Simulation summary

orthorhombic Al2B2N3Sb (#25) by r²SCAN+rVV10 => density of states within about 0.2 eV of the Fermi level 0.105 states/eV per atom
TaNbS5 (Amm2), at 1.5 GPa by optB88-vdW => density of states within about 0.2 eV of the Fermi level 0.593 states/eV per atom
epsilon-ZrH2, P = 12 GPa by DFT (r2SCAN) => density of states within about 0.2 eV of the Fermi level 0.162 states/eV per atom
MoSn2Te6 (C2/m) by r²SCAN+rVV10 => density of states within about 0.2 eV of the Fermi level 0.579 states/eV per atom
tetragonal Th2SbN2 (#139), ε_biax = -2% in the (001) plane by DFT (r2SCAN) => density of states within about 0.2 eV of the Fermi level 0.173 states/eV per atom, energy relative to the unstrained cell 11.48 meV/atom, mean in-plane stress, positive in tension -4.114 GPa
cubic intermetallic LiAuGa2 (#225) by DFT-PBEsol => density of states within about 0.2 eV of the Fermi level 0.269 states/eV per atom, mean Fermi velocity 10.50 10⁵ m/s, shear modulus (Hill average) 15.71 GPa, Young's modulus (Hill average) 44.29 GPa, elastic constant C11 85.50 GPa, elastic constant C12 79.55 GPa
Ca2AuGaO4 (P4/mmm) by DFT-PBE => density of states within about 0.2 eV of the Fermi level 0.147 states/eV per atom
monoclinic Tc2N3F3 (#5) by DFT-PBEsol (remark: doubtful) => density of states within about 0.2 eV of the Fermi level 0.119 states/eV per atom
WMoN (R3m), at 3 GPa by AM05 => density of states within about 0.2 eV of the Fermi level 0.536 states/eV per atom, mean Fermi velocity 4.139 10⁵ m/s
Mn2AlB2 MAB phase (#65) by DFT (LDA) => density of states within about 0.2 eV of the Fermi level 0.644 states/eV per atom, spin polarisation near the Fermi level 9.83 %, largest spin moment on one atom 0.234 μB [experiment: ordered moment = 0.71 μB (for Mn, 1.6 K, neutron powder diffraction)]
NbPtTe4 (P2/m), at 4.5 GPa by r²SCAN+D3(BJ) => density of states within about 0.2 eV of the Fermi level 0.602 states/eV per atom
HfNb2CN2 (P-3m1) by DFT (r2SCAN) => density of states within about 0.2 eV of the Fermi level 0.345 states/eV per atom
rhombohedral intermetallic Ni4AuCuSn2 (#166), ε_biax = +4.5% in the (0001) plane by DFT-PBEsol => density of states within about 0.2 eV of the Fermi level 0.559 states/eV per atom, energy relative to the unstrained cell 48.23 meV/atom, mean in-plane stress, positive in tension 11.96 GPa
CeMg2Si2-type BaPd2As2 by DFT-PBE => density of states within about 0.2 eV of the Fermi level 0.414 states/eV per atom
Ti2SiPb (P-6m2), -1% biaxial strain in the (0001) plane by DFT-PBE => density of states within about 0.2 eV of the Fermi level 0.606 states/eV per atom, energy relative to the unstrained cell 1.525 meV/atom, mean in-plane stress, positive in tension -1.124 GPa
trigonal SnReS2Se2 (#156) by revPBE => density of states within about 0.2 eV of the Fermi level 0.454 states/eV per atom
tetragonal CuGaBS4 (#82) by WC => density of states within about 0.2 eV of the Fermi level 0.495 states/eV per atom
monoclinic NbNiGe2Si2 (#5), P = 5 GPa by DFT (r2SCAN) => density of states within about 0.2 eV of the Fermi level 0.663 states/eV per atom
tetragonal SnZn3Te4 (tin zinc telluride) (#123), P = 4 GPa by DFT (r2SCAN) => density of states within about 0.2 eV of the Fermi level 0.252 states/eV per atom
rhombohedral CuInO2 (copper indium oxide) (#160), cell parameters taken from CuGaO2 by WC => density of states within about 0.2 eV of the Fermi level 0.369 states/eV per atom, mean Fermi velocity 1.978 10⁵ m/s
monoclinic B4N3Sb (#8) by GFN1-xTB (tight binding) => density of states within about 0.2 eV of the Fermi level 0.106 states/eV per atom
hcp Tl, P = 1.5 GPa by DFT (LDA) => density of states within about 0.2 eV of the Fermi level 0.433 states/eV per atom, mean Fermi velocity 11.10 10⁵ m/s, Drude plasma energy (mean over directions) 7.572 eV, Drude plasma energy (in the basal plane) 7.042 eV, Drude plasma energy (along c) 8.534 eV, resistivity times mean free path, ρλ (mean over directions) 11.12 10⁻¹⁶ Ω m²
hexagonal intermetallic Mn3Fe3GaBi (#187), uniaxially strained by -1% along [0001] by DFT-PBE => density of states within about 0.2 eV of the Fermi level 0.838 states/eV per atom, spin polarisation near the Fermi level 15.64 %, largest spin moment on one atom 2.017 μB, energy relative to the unstrained cell 0.698 meV/atom, uniaxial stress, positive in tension -2.070 GPa
rutile NbO2 (P42/mnm) by DFT-PBE => density of states within about 0.2 eV of the Fermi level 0.519 states/eV per atom